DFT results

## LaCu2 in P6/mmm
PET-OMat (a learned potential that was trained on PBE), at its own relaxed structure and not DFT's results
atomic volume: 20.7 A^3/atom
experimental value: volume 20.76 Å³/atom (diffraction)

## B2 HfRu in Pm-3m
vdW-DF3-opt2 results
magnetic moment: 0.00 Bohr magnetons per atom

## corundum-type Mg4Ta2O9, using the r²SCAN-relaxed structure
r²SCAN0 results
calculated lowest direct bandgap: 7.08 eV

## LaCoGe3 in I4mm
rev-vdW-DF2 results
longitudinal velocity of sound: 4.82 km s⁻¹
transverse acoustic velocity: 2.74 km s⁻¹
Debye temperature (Θ_D): 342 K

## L12 PtCu3
r²SCAN+rVV10 results
cohesive energy: 4.78 eV per atom

## InCl3 in C2/m
r²SCAN+D3 results
atomic volume: 26.6 A^3/atom

## Tl3TaS4 in I-43m
r²SCAN+D4 results
unit-cell parameter a: 7.754 Å
experimental value: a = 7.67 Å (diffraction)

## zircon GdVO4
vdW-DF-cx results
elastic stiffness coefficient c33: 302 GPa
elastic stiffness coefficient c44: 42.7 GPa
elastic stiffness coefficient c66: 13.0 GPa

## MoI2 in Cmce
DFT-r2SCAN results
cohesive energy: 3.18 eV per atom

## EuIrGe3 in I4mm
optB88-vdW results
remark: in its own antiferromagnetic order
magnetic moment: 0.00 Bohr magnetons per atom
experimental value: saturation moment per atom 1.4 μB (single crystal, in a saturating field, high-field magnetization)

## CsCl-type CsBr in Pm-3m, on the r2SCAN+rVV10 structure
HISS results
calculated lowest direct bandgap: 6.30 eV
experimental value: band gap 7.3 eV

## double perovskite Ba2NiWO6
B3LYP results
ΔE_f: -2.62 eV per atom